First-principles data

DFT-PBE gives Y2RhPtGa2 [Pmn21] a formation enthalpy of -1.00 eV atom⁻¹.

r2SCAN+U predicts that Cr2TiO6 [P42/mnm, no. 136] has a formation enthalpy of -2.43 eV atom⁻¹.

HSE06+D3 gives SO3I2Cl [C2/m, no. 12] a formation enthalpy of -0.64 eV atom⁻¹.

DFT-PBE predicts that Ca3Tm [P63/mmc, no. 194] has a formation enthalpy of 0.14 eV atom⁻¹.

r2SCAN+U predicts that AcFeO3 [R-3c, no. 167] has a formation enthalpy of -2.85 eV atom⁻¹.

r2SCAN+rVV10 predicts that AgTi2VSe6 [P-31m, no. 162] has a formation enthalpy of -1.03 eV atom⁻¹.

DFT-r2SCAN predicts that KVBr3 [P63/mmc, no. 194] has a formation enthalpy of -1.57 eV atom⁻¹.

DFT-PBE gives Ge4Te2SeS [R3m, no. 160] a formation enthalpy of -0.14 eV atom⁻¹.

In the lab, Fe2O3 (haematite, R-3c) shows a formation enthalpy of -824.2 kJ/mol, or -1.708 eV/atom (298.15 K). r2SCAN+U gives iron sesquioxide [Pnma, no. 62] a formation enthalpy of -1.66 eV atom⁻¹.

HSEsol gives BiSbBr2 [C2/m] a formation enthalpy of -0.49 eV atom⁻¹.

r2SCAN+rVV10 gives Si3B2C3S2 [P3m1, no. 156] a formation enthalpy of -0.36 eV atom⁻¹.

r2SCAN+rVV10 predicts that AgAsP2S6 [P-31c, no. 163] has a formation enthalpy of -0.23 eV atom⁻¹.

DFT-HSE06 predicts that Ba2LaRuO6 [R-3] has a formation enthalpy of -2.46 eV atom⁻¹.

DFT-PBE predicts that Tl2MnCl6 [Fm-3m, no. 225] has a formation enthalpy of -1.03 eV atom⁻¹.

DFT-r2SCAN gives Li2BaPb [Fm-3m, no. 225] a formation enthalpy of -0.48 eV atom⁻¹.

As measured, Nb3Al (Pm-3n) has a formation enthalpy of -0.2 eV/atom (powder, 298 K, Knudsen effusion vapour pressure). DFT-r2SCAN gives Cr3Si-type triniobium aluminide a formation enthalpy of -0.22 eV atom⁻¹.